Calculated properties

We ran r²SCAN + spin-orbit coupling on holes in the valence band of Sr2TeF2 (No. 139) and found that its (PF/τ)_max (300 K) is 48 ×10¹⁰ W/(m K² s), its (PF/τ)_max (600 K) is 95 ×10¹⁰ W/(m K² s) and its (PF/τ)_max (900 K) is 120 ×10¹⁰ W/(m K² s).
We ran r²SCAN on Ba7Ti2Ta4O21 (No. 166) (600 K) and found that its cutoff frequency for 50% of the phonon heat transport is 54 cm-1 and its cutoff frequency for 90% of the phonon heat transport is 319 cm-1.
We ran r²SCAN + spin-orbit coupling on holes in the valence band of InSeF (No. 12) and found that its (PF/τ)_max (300 K) is 15 ×10¹⁰ W/(m K² s), its (PF/τ)_max (600 K) is 33 ×10¹⁰ W/(m K² s) and its (PF/τ)_max (900 K) is 43 ×10¹⁰ W/(m K² s).
When holes in the valence band of TlScS2 (No. 194) is calculated with r²SCAN + spin-orbit coupling (remark: The undoped crystal's own electrons and holes change the coefficient by 10 μV/K or more up to 10¹⁸ per cm³ at 900 K, and the second set's often at heavier doping and lower temperature too. Those values hang on the gap, and on giving electrons and holes the same relaxation time. r2SCAN usually makes a gap too narrow. HSE06 gives these bands a gap of 1.27 eV), the Seebeck coefficient α for a doping density of 1e+18/cm³ at 600 K is 484 μV/K, the Seebeck coefficient α for a doping density of 1e+19/cm³ at 600 K is 288 μV/K and the Seebeck coefficient α for a doping density of 1e+20/cm³ at 600 K is 116 μV/K.
We ran r²SCAN on ThCr2Si2-type LaCo2Si2 (I4/mmm) and found that its highest phonon frequency ω_max is 380 cm-1, its mean vibrational frequency is 228 cm-1, its ΘD from the first moment of the phonon DOS is 438 K, its maximum phonon gap is 51 cm-1, its zero-point energy is 42.5 meV/atom and its specific heat at constant volume at 298 K is 0.355 J/g·K.
When PaOI2 (No. 160) (600 K) is calculated with r²SCAN+rVV10, the lattice thermal conductivity is 3.0 W m-1 K-1, the lattice thermal conductivity κl in the absence of isotopic disorder is 3.0 W m-1 K-1, the lattice thermal conductivity at a grain size of 100 nm is 2.4 W m-1 K-1, the thermal diffusivity of the lattice is 2.0 mm²/s, the CV/V is 1.50 MJ/(m³ K) and the mode-heat-capacity-weighted average anharmonic linewidth as a percentage of frequency is 2.0.
When orthorhombic antiperovskite Sr3SiO is calculated with r²SCAN + spin-orbit coupling (remark: The undoped crystal's own electrons and holes change the coefficient by 10 μV/K or more up to 10¹⁸ per cm³ at 600 K and up to 10¹⁹ at 900 K, and the second set's often at heavier doping and lower temperature too. Those values hang on the gap, and on giving electrons and holes the same relaxation time. r2SCAN usually makes a gap too narrow. HSE06 gives these bands a gap of 0.71 eV), the undoped c-axis Seebeck coefficient at 300 K is 203 μV/K, the undoped c-axis Seebeck coefficient at 600 K is 78 μV/K and the undoped c-axis Seebeck coefficient at 900 K is 33 μV/K.
When Li2CdSiS4 (Pmn21) is calculated with r²SCAN, the largest squared electromechanical coupling factor for thickness-shear vibration is 4.3 %, the maximum effective transverse piezoelectric stress constant of a clamped thin film is 0.34 C/m2 and the max. energy harvesting FoM is 1.7 GPa.
When electrons in Pm2O3 (P-3m1) is calculated with HSE06, the (PF/τ)_max (300 K) is 6.9 ×10¹⁰ W/(m K² s), the (PF/τ)_max (600 K) is 27 ×10¹⁰ W/(m K² s) and the (PF/τ)_max (900 K) is 51 ×10¹⁰ W/(m K² s).
When WCo3 (No. 59) is calculated with r²SCAN, the average on-site harmonic force constant for tungsten is 213 N/m and the average on-site harmonic force constant for cobalt is 179 N/m.
We ran r²SCAN on SmSF (No. 129) (remark: 4f levels left out) and found that its theoretical electronic band gap is 1.65 eV. Measurements on SmSF (P4/nmm) find a band gap of 2.53 eV (optical absorption edge).
We ran r²SCAN and r²SCAN+rVV10 on BaAg2GeSeS3 (No. 1) (remark: signs depend on the cell's orientation) and found that its Pockels tensor component r32 is -1.70 pm/V, its Pockels tensor component r31 is -1.35 pm/V, its Pockels tensor component r13 is 1.10 pm/V, its Pockels tensor component r51 is 0.94 pm/V, its Pockels tensor component r23 is -0.85 pm/V and its Pockels tensor component r52 is -0.57 pm/V.
When AuOF (No. 148) (300 K) is calculated with r²SCAN, the single-grain lattice thermal conductivity κl (a axis, 100 nm grain) is 1.8 W m-1 K-1, the lattice thermal conductivity along the b axis within a single 100 nm grain is 1.8 W m-1 K-1 and the lattice thermal conductivity along the c axis within a single 100 nm grain is 1.6 W m-1 K-1.
We ran HSE06 + spin-orbit coupling on holes in the valence band of Pd3TlH (No. 221) and found that its Seebeck coefficient α for a doping density of 1e+18/cm³ at 900 K is 22 μV/K, its Seebeck coefficient α for a doping density of 1e+19/cm³ at 900 K is 22 μV/K, its Seebeck coefficient α for a doping density of 1e+20/cm³ at 900 K is 22 μV/K and its Seebeck coefficient α for a doping density of 1e+21/cm³ at 900 K is 23 μV/K.
When Ba4ZrO6 (No. 167) (600 K) is calculated with r²SCAN, the wavenumber below which modes carry 50% of the heat in a polycrystal with 100 nm grains is 56 cm-1 and the wavenumber below which modes carry 90% of the heat in a polycrystal with 100 nm grains is 227 cm-1.
When InGeSe3 (P-31m) is calculated with HSE06 + spin-orbit coupling, the intrinsic thermopower at 900 K with a scattering rate proportional to the density of states is -735 μV/K.
When Sr2GeN2 (Cmce) is calculated with HSE06 + spin-orbit coupling, the intrinsic c-axis conductivity per unit relaxation time (σc/τ) at T = 300 K is 2.4 ×10¹⁸ per Ω m s, the intrinsic c-axis conductivity per unit relaxation time (σc/τ) at T = 600 K is 4.6 ×10¹⁸ per Ω m s and the intrinsic c-axis conductivity per unit relaxation time (σc/τ) at T = 900 K is 6.6 ×10¹⁸ per Ω m s.
We ran r²SCAN + spin-orbit coupling on electrons in AuSiAs (C2) (remark: The undoped crystal's own electrons and holes change the coefficient by 10 μV/K or more up to 10¹⁸ per cm³ at 600 K and up to 10¹⁹ at 900 K, and the second set's often at heavier doping and lower temperature too. Those values hang on the gap, and on giving electrons and holes the same relaxation time. r2SCAN usually makes a gap too narrow. HSE06 gives these bands a gap of 0.78 eV) and found that its Seebeck coefficient α for a doping density of 1e+18/cm³ at 900 K is -9 μV/K, its Seebeck coefficient α for a doping density of 1e+19/cm³ at 900 K is -354 μV/K, its Seebeck coefficient α for a doping density of 1e+20/cm³ at 900 K is -290 μV/K and its Seebeck coefficient α for a doping density of 1e+21/cm³ at 900 K is -120 μV/K.
When ZrGe2O6 (P-31m) (at 600 K) is calculated with r²SCAN, the cutoff frequency for 50% of the phonon heat transport is 104 cm-1 and the cutoff frequency for 90% of the phonon heat transport is 307 cm-1.
When CrP2S6 (No. 146) (300 K) is calculated with r²SCAN+rVV10 (remark: metallic, and in good metals electrons carry most of the heat; the lattice part leaves out scattering by electrons, so may be too high), the lattice contribution to the thermal conductivity parallel to a is 11 W m-1 K-1, the κ_lat (b axis) is 11 W m-1 K-1 and the lattice thermal conductivity along the c axis is 2.0 W m-1 K-1.
When InGeAsS (No. 156) (300 K) is calculated with r²SCAN+rVV10, the lattice contribution to the thermal conductivity parallel to a is 21 W m-1 K-1, the κ_lat (b axis) is 21 W m-1 K-1 and the lattice thermal conductivity along the c axis is 2.3 W m-1 K-1.
When In2HfTeO8 (No. 65) is calculated with r²SCAN, the highest polar longitudinal optical phonon frequency is 782 cm-1.
When Y4C3 (No. 220) (300 K) is calculated with r²SCAN, the cubic force at classical thermal amplitudes (% of harmonic) is 14, the percentage contribution of four-phonon processes to the scattering of heat-carrying phonons is 27 and the tunnelling contribution as a percentage of thermal conductivity is 16.
When La2MgNi2 (P4/mbm) is calculated with r²SCAN, the plasma frequency is 3.3 eV, the rms Fermi velocity is 0.37 ×10⁶ m/s, the ω_log is 9.4 meV, the α²F(ω)/ω-weighted RMS phonon energy is 11 meV, the λ⟨(ħω)²⟩ is 77 meV² and the energy below which phonons contribute 50% of the EPC constant λ is 9.5 meV.
We ran r²SCAN+rVV10 and r²SCAN on LiBaAs (No. 187) and found that its frequency of the strongest Raman-active phonon is 360 cm-1, its strongest Raman peak area as % of total spectral area is 75, its Raman scattering efficiency S of the strongest mode is 880 ×10⁻⁹ per cm per sr, its total Raman scattering efficiency is 1200 ×10⁻⁹ per cm per sr and its mean ε∞ is 8.09.
When ordered Ga0.5Al0.5Sb (No. 160) is calculated with r²SCAN+rVV10 and r²SCAN, the mean ε∞ is 12.50.
When electrons in KNaTiO3 (C2/c) is calculated with r²SCAN + spin-orbit coupling (remark: The electrons are so heavy that they may hop rather than move in bands, which the calculation assumes), the Seebeck coefficient α for a doping density of 1e+18/cm³ at 900 K is -815 μV/K, the Seebeck coefficient α for a doping density of 1e+19/cm³ at 900 K is -617 μV/K, the Seebeck coefficient α for a doping density of 1e+20/cm³ at 900 K is -418 μV/K and the Seebeck coefficient α for a doping density of 1e+21/cm³ at 900 K is -220 μV/K.
We ran r²SCAN on Sr2SnN2 (No. 64) and found that its average on-site harmonic force constant for strontium is 100 N/m, its average on-site harmonic force constant for tin is 206 N/m and its average on-site harmonic force constant for nitrogen is 125 N/m.
We ran r²SCAN and HSE06 on NH4GdP4O12 (No. 15) and found that its optical dielectric constant is 2.58, its ionic dielectric constant is 3.97, its real part of the refractive index is 1.61, its birefringence Δn is 0.006, its sub-bandgap reflectance is 0.054 and its electronic polarisability is 19.9 Å³ per formula unit.
When holes in the valence band of Y3ScO6 (No. 206) is calculated with r²SCAN + spin-orbit coupling (remark: The holes are so heavy that they may hop rather than move in bands, which the calculation assumes), the Seebeck coefficient α for a doping density of 1e+18/cm³ at 600 K is 812 μV/K, the Seebeck coefficient α for a doping density of 1e+19/cm³ at 600 K is 613 μV/K, the Seebeck coefficient α for a doping density of 1e+20/cm³ at 600 K is 415 μV/K and the Seebeck coefficient α for a doping density of 1e+21/cm³ at 600 K is 215 μV/K.
When electrons in the conduction band of Sr5Si3 (No. 140) is calculated with r²SCAN + spin-orbit coupling (remark: The undoped crystal's own electrons and holes change the coefficient by 10 μV/K or more up to 10²¹ per cm³ at 300 K, up to 10²¹ at 600 K and up to 10²¹ at 900 K, and the second set's often at heavier doping and lower temperature too. Those values, of which some even have their sign reversed, hang on the overlap, and on giving electrons and holes the same relaxation time. r2SCAN can close a real gap. HSE06 gives these bands no gap), the (PF/τ)_max (300 K) is 0.68 ×10¹⁰ W/(m K² s), the (PF/τ)_max (600 K) is 1.7 ×10¹⁰ W/(m K² s) and the (PF/τ)_max (900 K) is 2.6 ×10¹⁰ W/(m K² s).
When VSbO4 (P21/c) (at 300 K) is calculated with r²SCAN, the wavenumber below which modes carry 50% of the heat in a polycrystal with 100 nm grains is 128 cm-1 and the wavenumber below which modes carry 90% of the heat in a polycrystal with 100 nm grains is 306 cm-1.